First-principles data

1. Zr4CN3 (R-3m): isotropic Eliashberg theory in r2SCAN Tc (iso. Eliashberg, r2SCAN) 7.8 K
2. As2 Pd1 (Pa-3): isotropic Eliashberg theory in r2SCAN Tc (iso. Eliashberg, r2SCAN) 0.0 K
3. Ti2InC (P63/mmc): isotropic Eliashberg theory in r2SCAN Tc (iso. Eliashberg, r2SCAN) 0.0 K [experiment: superconducting temperature = 3.1 K]
4. Nb1 P1 S1 (Immm): isotropic Eliashberg theory in r2SCAN Tc (iso. Eliashberg, r2SCAN) 3.5 K [experiment: superconducting temperature = 13 K]
5. Ga1 Ge1 Sr1 (P63/mmc): isotropic Eliashberg theory in r2SCAN Tc (iso. Eliashberg, r2SCAN) 3.5 K
6. Hf1 Si1 W1 (Pnma): isotropic Eliashberg theory in r2SCAN Tc (iso. Eliashberg, r2SCAN) 0.0 K
7. C2 Nb1 Th1 (R-3m): isotropic Eliashberg theory in r2SCAN Tc (iso. Eliashberg, r2SCAN) 9.0 K
8. Ho7 S8 (Fm-3m): isotropic Eliashberg theory in r2SCAN Tc (iso. Eliashberg, r2SCAN) 0.3 K